Within DFT-PBE, Sc2CuGeN4 (P-6m2) is found to have an electronic DOS in a window of about ±0.2 eV centered on the Fermi energy of 0.444 states/eV per atom.
Fe4O3F5 (Amm2) was studied in DFT-PBE, where its longest F bond length in the first coordination shell equals 2.159 angstrom.
Within PBE+U, Cs2CuBiF6 (P4/mmm) is found to have an average volume per atom of 21.2 Å³ per atom.
Experimentally, MoP (P-6m2) has a highest zone-centre phonon of 409 cm⁻¹ (single crystal, Raman at room temperature). Within DFT (LDA), hexagonal molybdenum phosphide (remark: without LO-TO splitting) is found to have a highest Γ-point phonon frequency of 422 cm-1.
Within DFT-PBE, ordered Sn0.25Ge0.25Si0.5O2 (Cmm2) (-2% uniaxial strain along [100]) is found to have a lattice parameter along the a axis of 6.081 angstrom, a unit cell dimension b of 6.334 angstrom, a c-axis length of 5.852 angstrom, a D_calc of 5.532 g/cm³, a mean distance to the closest neighbouring atom of 1.825 angstrom and a shortest center-to-vertex distance in the Si coordination polyhedron of 1.775 angstrom.
Within PET-OMat-S (machine-learned potential), Pd2NiSi6 (I4/mmm) (on the lattice of Co2NiSi6) is found to have a minimum optical phonon frequency ω_min at the Γ point (imaginary modes negative) of 77.47 cm-1.
Within BLYP, ordered Ga0.5Al0.5P (P3m1) is found to have a direction-averaged hole mass mh (harmonic mean) of 0.279 m0.
Zr2AgNi (P4/mmm) was studied in DFT-PBEsol, where its formation energy equals -0.20 eV per atom.